First-principles data

| Formula | Space group | Case | Theory | Remark | Result | observed |
|---|---|---|---|---|---|---|
| Cd5S4Te | R3m | - | PBEsol | - | cell volume per atom 26.5 Å^3/atom | - |
| monoclinic GaIn3Sb4 | Cm, monoclinic | (010) facet, 4.6-Å-thick slab | r²SCAN | - | CBM depth below vacuum 3.81 eV | - |
| trigonal Ta3ZrHf2N6 | P3m1, trigonal | Hf_Ta× (site 1 of 3), supercell of 48 atoms | r²SCAN | - | density of states N(E) averaged over approximately EF ± 0.4 eV 0.285 states/eV per atom | - |
| trigonal SnGeSi | P3m1, trigonal | O_i×, 24-atom supercell, referenced to the pure elements | LDA | doubtful: it includes the strain energy of another functional's geometry | defect formation energy -2.48 eV | - |
| FeB-type lanthanum monosilicide | Pnma, orthorhombic | (010) facet, 5.9-Å-thick slab | r²SCAN | - | calculated energy band gap 0.00 eV | bulk LaSi (Pnma): band gap = 0 eV (a metal, no gap) |
| rhombohedral GeSi13 | R3m, rhombohedral | - | PBE | - | cell parameter a 3.880 Å; c-axis lattice parameter 66.50 Å | - |
| hexagonal TiWTe4 | P-6m2, hexagonal | Sb_Te (next to 3 W), substituted fraction x = 1/16 | LDA | doubtful: it includes the strain energy of another functional's geometry | ΔE_sub 1.09 eV | - |
| GeZrO4 | Cmmm | (010) surface, 13.4 Å film | HSE06@PBE | - | calculated minimum direct band gap 3.111 eV | - |
| trigonal AlGa2As3 | P3m1, trigonal | (11-20) facet, 8.0-Å-thick slab | PBEsol | - | VBM depth below vacuum 5.13 eV | - |
| tetragonal hafnium titanate | P-421m, tetragonal | (001) facet, 18.5-Å-thick slab | PBE | - | CBM depth below vacuum 2.61 eV | - |
| monoclinic zinc metasilicate | C2/m, monoclinic | Vac_Si×, supercell of 30 atoms | HSE03 | - | calculated largest energy gap near the Fermi level 2.516 eV; calculated E_gap (HOMO-LUMO) 0.000 eV; net spin magnetisation per cell 4 Bohr magnetons; maximum local spin moment 0.652 Bohr magnetons | - |
| L10 PdPt | P4/mmm | (110) surface, 17.5 Å film | r²SCAN | - | E_surf 1.89 J/m^2 | - |
| orthorhombic SiGe | Amm2, orthorhombic | Ga_Si (next to 4 Ge), -1.2% biaxial strain in the (100) plane (cubic {110}), 1 in 16 substituted | LDA | doubtful: it includes the strain energy of another functional's geometry | ΔE_sub 0.28 eV | - |
| monoclinic Zr2Hf3N5 | C2/m, monoclinic | Vac_N× (next to 2 Hf and 4 Zr), 30-atom supercell, referenced to the pure elements | PBEsol | - | defect formation energy 3.53 eV | - |
| tetragonal Ti4O5 | I4/m, tetragonal | (100) facet, 13.3-Å-thick slab | PBE | - | average nearest-neighbor distance 2.011 Å; slab thickness d between the centres of the outermost atoms 12.51 Å; shortest interatomic distance d_min 1.911 Å | - |
| tetragonal RuTaN | P4/nmm, tetragonal | C_N, substituted fraction x = 1/8 | PBE | - | density of states N(E) averaged over approximately EF ± 0.4 eV 0.649 states/eV per atom | - |